First-principles data

When HgCdAsCl (space group Pmma, #51) is calculated with HSE06, the computed band gap Eg is 1.94 eV.
We ran HSE06 on Ag₃Sb₄Te₈ (space group P2/m, #10) and found that its computed band gap Eg is 0.00 eV.
We ran HSE06+D3 on La3Al5O12 (space group Ia-3d) and found that its computed band gap Eg is 5.23 eV.
When CuZn₂GaS₄ (space group I-42m, #121) is calculated with HSE06, the computed band gap Eg is 2.69 eV.
We ran HSE06 on Ba₃Sn₂ (space group P4/mbm, #127) and found that its computed band gap Eg is 0.00 eV.
When Ti2Cd (space group I4/mmm) is calculated with r2SCAN, the computed band gap Eg is 0.00 eV.
We ran an optimally tuned hybrid with spin-orbit coupling on MgAl₂Te₄ (space group I-4, #82) and found that its computed band gap Eg is 3.18 eV.
We ran DD-r²SCANH with spin-orbit coupling on Ba₄Nb₂O₉ (space group P6₃/m, #176) and found that its computed band gap Eg is 6.36 eV.
We ran HSE06 on chalcopyrite LiInSe₂ (space group I-42d, #122) and found that its computed band gap Eg is 2.58 eV. Experiment gives LiInSe2 (Pna21) a band gap of 2.83 eV (298 K).
When La₃Au₃Sb₄ (space group I-43d, #220) is calculated with HSE06, the computed band gap Eg is 0.91 eV. As measured, it has a band gap of 0.15 eV (polycrystal, optical reflectivity).
We ran HSE06 on Zr₇MoO₁₆ (space group P1, #1) and found that its computed band gap Eg is 2.95 eV.
We ran HSE06 on ordered PtSe₀.₂₅S₀.₇₅ (space group P-4m2, #115) and found that its computed band gap Eg is 1.56 eV.
We ran r2SCAN on Sm2Pd2In (space group P4/mbm) (remark: 4f levels left out) and found that its computed band gap Eg is 0.00 eV.
We ran HSE06 on RuZn₁₆Sn₁₅As₂₄N₈ (space group P1, #1) and found that its computed band gap Eg is 0.40 eV.
When ZnGaON (space group Pca2₁, #29) is calculated with HSE06, the computed band gap Eg is 2.71 eV.
We ran HSE06 on MgBe₂P₂ (space group P-3m1, #164) and found that its computed band gap Eg is 1.31 eV.
When SmBi3O6 (space group Pa-3) is calculated with HSE06 (remark: 4f levels left out), the computed band gap Eg is 3.93 eV.
When Th₂HgC (space group R3m, #160) is calculated with r2SCAN, the computed band gap Eg is 0.00 eV.
We ran HSE06 on SmGeO (space group R-3m, #166) (remark: 4f levels left out) and found that its computed band gap Eg is 1.23 eV.
We ran r2SCAN on Y₅Pt₃ (space group P6₃/mcm, #193) and found that its computed band gap Eg is 0.00 eV.
When AgCu3Al4Se8 (space group P1) is calculated with HSE06, the computed band gap Eg is 2.28 eV.
When michenerite (BiPdTe) is calculated with HSE06, the computed band gap Eg is 0.00 eV. Measurements on it find a band gap of 0 eV (cobaltite type, a metal, no gap).
When Bi₁₅GaZr₁₆O₅₆ (space group R-3m, #166) is calculated with HSE06, the computed band gap Eg is 3.96 eV.
When Ag₂MgGeTe₄ (space group I-4, #82) (start: r²SCAN) is calculated with GW (G0W0 from r²SCAN), the computed band gap Eg is 1.19 eV.
We ran GW (G0W0 from r²SCAN) on defect chalcopyrite CdGa2Se4 (space group I-4) (start: r²SCAN) and found that its computed band gap Eg is 2.80 eV. In experiments on it, the band gap is 2.43 eV (single crystal, photoelectric measurements).
When BaY₂Se₄ (space group Pnma, #62) is calculated with DD-RSH-CAM with spin-orbit coupling, the computed band gap Eg is 2.49 eV.
We ran HSE06 on YAg₃Cl₆ (space group R-3, #148) and found that its computed band gap Eg is 4.42 eV.
We ran HSE06 on SiPN₃ (space group P2₁, #4) and found that its computed band gap Eg is 5.80 eV.
We ran HSE06 on BeCdGe₂P₄ (space group I-42m, #121) and found that its computed band gap Eg is 0.95 eV.
We ran HSE06 on ZnAu₂AlF₇ (space group Imma, #74) and found that its computed band gap Eg is 1.54 eV.
When Mg2(BO3)F (space group Pnma) is calculated with HSE06, the computed band gap Eg is 6.59 eV.
We ran HSE06 on anti-Ruddlesden–Popper Ca₄Bi₂O and found that its computed band gap Eg is 1.42 eV.